First-principles data

| crystal | symmetry | system | experimental value | method | remark | result |
|---|---|---|---|---|---|---|
| TaSiC₂ | P6₃mc, hexagonal | +1.5% strain applied along the [11̄00] axis | - | PBEsol | - | electronic DOS in a window of about ±0.2 eV centered on the Fermi energy 0.360 states/eV per atom |
| TiMoN₂ | P6₃/mmc, hexagonal | biaxial ε∥ = -1%, (0001) plane | - | PBE+rVV10L | - | electronic DOS in a window of about ±0.2 eV centered on the Fermi energy 0.360 states/eV per atom |
| gold dioxide (AuO₂) | Cmcm, orthorhombic | - | - | PBEsol | - | electronic DOS in a window of about ±0.2 eV centered on the Fermi energy 0.766 states/eV per atom |
| MoRh | R-3m | - | - | PBEsol | - | electronic DOS in a window of about ±0.2 eV centered on the Fermi energy 0.892 states/eV per atom |
| Fe₂PBi | P6̄m2, hexagonal | P = 7.5 GPa | - | LAK | - | electronic DOS in a window of about ±0.2 eV centered on the Fermi energy 0.802 states/eV per atom; average electron speed at the Fermi level 3.360 10⁵ m/s; spin polarization P close to the Fermi level -42.33 %; maximum site-projected spin moment 2.287 μB |
| tetragonal cesium superoxide | I4/mmm, tetragonal | P = 6 GPa | - | LDA | - | electronic DOS in a window of about ±0.2 eV centered on the Fermi energy 1.857 states/eV per atom; average electron speed at the Fermi level 1.270 10⁵ m/s |
| TaNbCN | P4/mmm, tetragonal | (001) plane strained biaxially by +2.4%, remaining dimensions unchanged | - | LDA | - | electronic DOS in a window of about ±0.2 eV centered on the Fermi energy 0.426 states/eV per atom; average electron speed at the Fermi level 8.357 10⁵ m/s |
| Ge₂Ga₂S₅ | P3̄m1, trigonal | - | - | LDA | - | electronic DOS in a window of about ±0.2 eV centered on the Fermi energy 0.134 states/eV per atom; elastic stiffness coefficient c11 76.56 GPa; elastic stiffness coefficient c12 97.41 GPa; elastic stiffness coefficient c13 29.87 GPa; elastic stiffness coefficient c33 65.68 GPa; elastic stiffness coefficient c44 2.58 GPa |
| ZrNbO₄ | P4̄m2, tetragonal | biaxial ε∥ = +1.5%, (001) plane | - | r2SCAN | doubtful: the average over energy may be far from the value at the Fermi level itself, and can even change the other way | electronic DOS in a window of about ±0.2 eV centered on the Fermi energy 0.646 states/eV per atom |
| Sn2CGe | P3m1 | - | - | PBEsol | doubtful | electronic DOS in a window of about ±0.2 eV centered on the Fermi energy 0.216 states/eV per atom |
| TiSi₂C₃ | P3m1, trigonal | - | - | vdW-DF2 | - | electronic DOS in a window of about ±0.2 eV centered on the Fermi energy 0.375 states/eV per atom |
| MoRu2Ni2Al4 | P3m1 | on the lattice of MoRu2Pt2Al4 | - | r2SCAN | - | electronic DOS in a window of about ±0.2 eV centered on the Fermi energy 0.758 states/eV per atom |
| CSi₃ | Pmma, orthorhombic | - | - | PBE | - | electronic DOS in a window of about ±0.2 eV centered on the Fermi energy 0.149 states/eV per atom |
| HfTiW2Mo2 | Imm2 | - | - | TPSS | - | electronic DOS in a window of about ±0.2 eV centered on the Fermi energy 0.483 states/eV per atom |
| α-tantalum | - | - | plasma energy = 7.2 eV (295 K, Drude fit) | PBE | - | electronic DOS in a window of about ±0.2 eV centered on the Fermi energy 1.351 states/eV per atom; average electron speed at the Fermi level 5.885 10⁵ m/s; direction-averaged Drude plasma frequency 8.733 eV; (ρλ)_avg over directions 4.284 10⁻¹⁶ Ω m² |
| ZrTi₃Si₃Ge | Pm, monoclinic | in the NbTi₃Si₃Ge lattice | - | PBEsol | - | electronic DOS in a window of about ±0.2 eV centered on the Fermi energy 0.323 states/eV per atom |
| rhombohedral antimony | - | (101̄0) plane strained biaxially by -2.25%, remaining dimensions unchanged | - | r2SCAN | doubtful: the k-mesh, or the interpolation on it, may be too coarse | electronic DOS in a window of about ±0.2 eV centered on the Fermi energy 0.108 states/eV per atom |
| GaPNSb | P3m1, trigonal | in the GaBNSb lattice | - | PBEsol | - | electronic DOS in a window of about ±0.2 eV centered on the Fermi energy 0.301 states/eV per atom; average electron speed at the Fermi level 5.490 10⁵ m/s |
| awaruite (FeNi₃) | - | - | ordered moment = 2.99 μB (Cu3Au type, for Fe, ordered state) | r2SCAN | - | electronic DOS in a window of about ±0.2 eV centered on the Fermi energy 0.599 states/eV per atom; average electron speed at the Fermi level 3.807 10⁵ m/s; spin polarization P close to the Fermi level -56.47 %; maximum site-projected spin moment 3.168 μB |
| Ti₃Mn₃InSb | Amm2, orthorhombic | - | - | PBEsol | doubtful | electronic DOS in a window of about ±0.2 eV centered on the Fermi energy 0.851 states/eV per atom; spin polarization P close to the Fermi level -14.89 %; maximum site-projected spin moment 2.411 μB |
| Zr₂NbMo₂C₅ | I4/mmm, tetragonal | - | - | r2SCAN | - | electronic DOS in a window of about ±0.2 eV centered on the Fermi energy 0.382 states/eV per atom |
| ZrTaC₂ | R3̄m, rhombohedral | - | - | PBEsol | - | electronic DOS in a window of about ±0.2 eV centered on the Fermi energy 0.284 states/eV per atom; average electron speed at the Fermi level 7.244 10⁵ m/s |
| Hf2Ti3SiCN3 | Imm2 | at 1.5 GPa | - | PBEsol | - | electronic DOS in a window of about ±0.2 eV centered on the Fermi energy 0.406 states/eV per atom |
| NbMnSi | P6̄2m, hexagonal | biaxial ε∥ = +3%, (0001) plane | - | SCAN | - | electronic DOS in a window of about ±0.2 eV centered on the Fermi energy 0.862 states/eV per atom; spin polarization P close to the Fermi level -53.16 %; maximum site-projected spin moment 2.699 μB |